Calculations on a 2D form of FeBi2Se4 (space group R-3m) (2 ML) with DFT (LDA) yield a density of states within about 0.2 eV of the Fermi energy of 0.713 states/eV per atom, a spin polarisation in the vicinity of the Fermi level of -92.51 % and a largest single-site spin moment (m_max) of 3.265 Bohr magnetons. Measurements on CaTiO3 (Pnma) find a Debye temperature of 750 K (calorimetric, from low-temperature heat capacity). Measurements on CaTiO3 (perovskite, Pnma) find a longitudinal speed of sound of 8.84 km/s (isotropic aggregate value) and a transverse speed of sound of 5.07 km/s (isotropic aggregate value). With DFT (r2SCAN), we obtain for cubic CaTiO3 a longitudinal acoustic velocity (polycrystalline average) of 9.415 km/s, a polycrystalline transverse sound velocity of 5.430 km/s and an elastic-constant Debye temperature T_D of 796.7 K. With PET-OMAD-S (machine-learned potential), we obtain for a (11-20)-oriented Hg2SSe surface (space group P3m1) (thickness t = 6.4 Å) a surface energy of 0.18 J m⁻². With RPBE, we obtain for GeLu2TiO6 (space group R3) a directionally averaged hole effective mass (harmonic mean) of 1.392 m_0. With SevenNet-0 (machine-learned potential), we obtain for a neutral missing oxygen atom (VO) (site 2 of 2) in SrTiO3 (space group Amm2) (30 atoms per supercell, pure elements as reference) a formation energy E_f of 5.03 eV. Calculations on the (110) surface of AgCu2Al3 (space group P2/m) (4.8 Å film) with DFT-PBEsol (remark: doubtful) yield a density of states within about 0.2 eV of the Fermi energy of 0.260 states/eV per atom. Calculations on a 2D form of Zr3S4Se2 (space group C2/m) (2 ML) with r2SCAN+rVV10 (remark: doubtful) yield a conduction-band effective mass of 0.48 m_0. With AM05, we obtain for Mn2V2O7 (space group C2/m) a formation energy of -2.15 eV/atom. Calculations on a 2D form of NiClI (space group R3m) (number of layers: 1) with rev-vdW-DF2 (remark: doubtful) yield an electron affinity of 6.15 eV. Measurements on EuS (Fm-3m) find a saturation moment per atom of 3.5 μB (powder, SQUID magnetometry). With DFT-PBE, we obtain for EuS (space group Fm-3m) a net magnetic moment μ of 3.50 μB per atom. With HSE06@PBE, we obtain for a neutral Se vacancy (site 2 of 5) in MgCdZn3Se5 (space group Imm2) (30-atom cell) a theoretical maximum bandgap in the neighbourhood of the Fermi energy of 2.096 eV and a theoretical occupied-unoccupied gap of 2.096 eV. Calculations on a 2D form of WSeTe (space group P-3m1) (3 ML) with r2SCAN+rVV10 (remark: doubtful) yield an IP of 4.22 eV. Calculations on zirconium at the molybdenum position (ZrMo) in C40 MoSi2 (substitution level 1/9) with DFT (r2SCAN) yield an energy of substitution of 0.32 eV. Calculations on a (110)-oriented Y2PtZn surface (space group P4/mmm) (thickness t = 10.1 Å) with DFT (r2SCAN) yield a theoretical band gap of 0.00 eV. With DFT-PBE, we obtain for the (100) surface of β-MnO2 (space group P42/mnm) (6.7 Å film) (remark: not the ground state) an average nearest-neighbor distance ⟨d_NN⟩ of 1.856 Å, a film thickness measured between the outermost atomic centers of 6.242 Å and a separation of the closest pair of atoms of 1.827 Å. With DFT-PBEsol, we obtain for magnesium at the mercury position (MgHg) in CaHgBi (space group F-43m) (substitution level 1/8) a density of states within about 0.4 eV of the Fermi energy of 0.521 states/eV per atom. Calculations on a (11-20)-oriented Al2PAs surface (space group P3m1) (thickness t = 9.9 Å) with vdW-DF-C09 yield an electron affinity of 3.81 eV. With DFT-PBE, we obtain for a (11-20)-oriented In2PAs surface (space group R3m) (thickness t = 4.3 Å) a surface energy of 0.40 J m⁻². With PBE+D3(BJ), we obtain for InGa2AlS6 (space group Cm) an average volume per atom of 20.4 A^3/atom. With DFT (r2SCAN), we obtain for a (001)-oriented B1 YAs surface (thickness t = 14.6 Å) (remark: doubtful) a work function Φ of 3.99 eV. With DFT-PBE, we obtain for AlIn3P2AsSb (space group Pmm2) (remark: doubtful) a G_Hill of 28.24 GPa, an E_VRH of 71.92 GPa, a ν_H of 0.273, a hardness (Vickers, empirical estimate) of 4.265 GPa, a longitudinal acoustic velocity (polycrystalline average) of 4.387 km/s and a polycrystalline transverse sound velocity of 2.451 km/s. Calculations on a sheet of Pb3SnO4 (space group Pmm2) (1 layer) with DFT-PBE (remark: doubtful: it includes the strain energy of another functional's geometry) yield a formation energy of -1.13 eV/atom. With hybrid DFT (HSE06), we obtain for a neutral indium-on-gallium antisite defect (InGa) in In3GaP4 (space group Cm) (32 atoms/cell) a theoretical occupied-unoccupied gap of 1.527 eV. In experiments on SiO2 (phase not stated), the electron affinity is 0.9 eV. Calculations on a (001)-oriented alpha-cristobalite SiO2 surface (thickness t = 8.6 Å) with HSEsol yield an electron affinity of 3.69 eV. With DFT-PBE, we obtain for lead at the indium position (PbIn) in InGaTe2 (space group R-3m) (substitution level 1/13) (remark: doubtful: it includes the strain energy of another functional's geometry) an energy of substitution of 0.04 eV. With rev-vdW-DF2, we obtain for a 2D form of TiMoTe4 (space group C2/m) (number of layers: 1) an average nearest-neighbor distance ⟨d_NN⟩ of 2.747 Å, a distance between the outermost atomic planes of 3.632 Å, a cell parameter a of 3.577 Å and a lattice parameter b of 6.276 Å. Calculations on a (11-20)-oriented TiS surface (space group P-6m2) (thickness t = 11.3 Å) with DFT (LDA) yield a density of states within about 0.2 eV of the Fermi energy of 0.864 states/eV per atom. When bulk SnO2 (P42/mnm) is measured, the band gap is 3.5 eV (approximate). With HSE03, we obtain for a (001)-oriented pyrite-type SnO2 surface (space group Pa-3) (thickness t = 10.2 Å) a theoretical minimum vertical band gap of 1.727 eV. With DFT-PBE, we obtain for a neutral missing titanium atom (VTi) in rutile (TiO2) (24 atoms/cell) a net magnetic moment of the simulation cell (spin only) of 3.961 Bohr magnetons and a largest single-site spin moment (m_max) of 0.620 Bohr magnetons. With DFT-PBEsol, we obtain for a film with its surfaces parallel to the (0001) planes of Bi (~8 Å thick, outermost Bi replaced by Sb) an average nearest-neighbor distance ⟨d_NN⟩ of 3.020 Å, a distance between the outermost atomic planes of 5.415 Å and a d_NN between a substituted site and the rest of the film of 3.020 Å. Measurements on CdP2 (I4122) find a = 7.683, c = 4.46 Å (X-ray diffraction). With DFT (r2SCAN), we obtain for CdP2 (space group I4122) a cell parameter a of 7.749 Å and a c of 4.481 Å. Calculations on MoReS2Se2 (space group Cm) with PBE+D3(BJ) yield a cell parameter a of 12.57 Å, a lattice parameter b of 3.174 Å, a c of 5.559 Å, a crystallographic density D_x of 7.638 g cm⁻³, an average nearest-neighbor distance ⟨d_NN⟩ of 2.428 Å and a β (conventional cell) of 98.65 degrees.